First-principles data

Crystal  Symmetry  System  Method  Remark  Result  lab value
monoclinic ordered Ga₂Sb₀.₅P₁.₅As  Cm  in the Ga₄AlP₃As₂ lattice  revTPSS  -  electronic density of states near the Fermi level (within about 0.2 eV) 0.231 states/eV per atom  -
trigonal IrSe₂  P3̄m1  -1.2% equibiaxial strain in (0001)  rev-vdW-DF2  -  density of states at the Fermi level 0.660 states/eV per atom; mean Fermi velocity ⟨v_F⟩ 4.222 10⁵ m/s; E(ε) − E(0) 3.804 meV per atom; average in-plane stress (tensile positive) -2.489 GPa  -
hexagonal WS₂  P6₃/mmc  +1% equibiaxial strain in (0001)  GFN1-xTB (tight binding)  -  calculated electronic band gap 1.64 eV  unstrained WS2 (2H, P63/mmc): band gap = 1.3 eV (bulk)
AlZrGeN  P-6m2  at 1.5 GPa  DFT-PBEsol  doubtful  electronic density of states near the Fermi level (within about 0.2 eV) 0.265 states/eV per atom  -
trigonal Ta₂NbVSi₂  P3m1  -  PET-OMat-S (machine-learned potential)  -  cell volume per atom 16.9 Å^3/atom  -
TaReS3Se  P3m1  -  PBE+D3(BJ)  -  formation energy from the elements -0.69 eV/atom  -
orthorhombic K₂AgVSe₄  Fddd  -  PET-OMat-S+D3(BJ) (machine-learned potential)  -  formation energy from the elements -0.82 eV/atom  -
trigonal Cu₂CdSnO₄  P3̄m1  -  LDA (VWN)  -  electronic density of states near the Fermi level (within about 0.2 eV) 0.550 states/eV per atom; largest single-site spin moment (m_max) 0.000 Bohr magnetons  -
Li2AuAl3O6  C2/m  -  PW91  -  CBM effective mass 0.71 m_0  -
NiFe2Co  I4/mmm  -  DFT-r2SCAN  -  total magnetic moment per atom 1.94 Bohr magnetons per atom  -
orthorhombic Ga₃PAs₂  Pmm2  +1% equibiaxial strain in (100)  DFT-PBEsol  -  longest P–neighbour distance in the first coordination sphere 2.388 Å; lattice strain perpendicular to the (100) planes -0.482 %  -
RbAuSe  Cmcm  +3% shear strain between [001] and [010]  PBE0@PBE  -  calculated electronic band gap 3.32 eV  -
Ge5C3  P-43m  -  DFT-PBE  without LO-TO splitting  highest Γ-point phonon frequency 594 1/cm  -
orthorhombic ZrSn₂SiO₈  Cmm2  -  DFT-r2SCAN  -  directionally averaged hole effective mass (harmonic mean) 1.682 m_0  -
wurtzite CdO  -  +1% equibiaxial strain in (112̄0)  DFT-PBE  -  cell volume per atom 16.9 Å^3/atom  unstrained CdO (Fm-3m): volume = 12.94 Å³/atom (diffraction)
hexagonal Pd₂Ge  -  +3% equibiaxial strain in (101̄0)  WC  -  electronic density of states near the Fermi level (within about 0.2 eV) 0.244 states/eV per atom  -
Zr2N  P42/mnm  -  DFT-PBEsol  -  cell volume per atom 15.7 Å^3/atom  -
TaVN  P4/nmm  -  DFT-r2SCAN  -  calculated electronic band gap 0.00 eV  -
ScCl3  P63/m  -  rSCAN  doubtful: it includes the strain energy of another functional's geometry  formation energy from the elements -2.33 eV/atom  ScCl3 (R-3): formation enthalpy = -922 kJ/mol (298 K)
ordered MoS₀.₅Se₁.₅  -  ultrathin sheet, in-plane ε_xx = ε_yy = +0.8%  DFT-r2SCAN  -  CBM effective mass 0.46 m_0  -
TiSnSe₄  -  ultrathin sheet, in-plane ε_xx = ε_yy = -0.8%  DFT-PBE  -  calculated electronic band gap 0.00 eV  -
rhombohedral ordered Ga₀.₅Al₀.₅P₀.₅Sb₀.₅  R3m  -  DFT-PBEsol  -  directionally averaged hole effective mass (harmonic mean) 0.144 m_0  -
orthorhombic MnCoNi₂  Pmmm  [100] axis strained uniaxially by -2.4%  WC  -  electronic density of states near the Fermi level (within about 0.4 eV) 1.247 states/eV per atom; largest single-site spin moment (m_max) 2.702 Bohr magnetons  -
ScCuS2  P3m1  at 6 GPa  r2SCANh  -  calculated electronic band gap 1.67 eV  ScCuS2 (P3m1) at ambient pressure: band gap = 1.8 eV (optical absorption)